Calculated properties

Calculations on 2H-SiC (+1.2% isotropic strain within the (10-10) plane) with GGA-PBEsol (remark: without LO-TO splitting) yield an ω_max(Γ) of 802 cm-1. In the lab, unstrained SiC (3-layer polytype, F-43m) shows a highest zone-centre phonon of 795 cm⁻¹ (Raman).

With DFT-LDA, we obtain for CdCO3 in No. 167 (at the lattice parameters of MgCO3) (remark: without LO-TO splitting) an ω_max(Γ) of 1594 cm-1.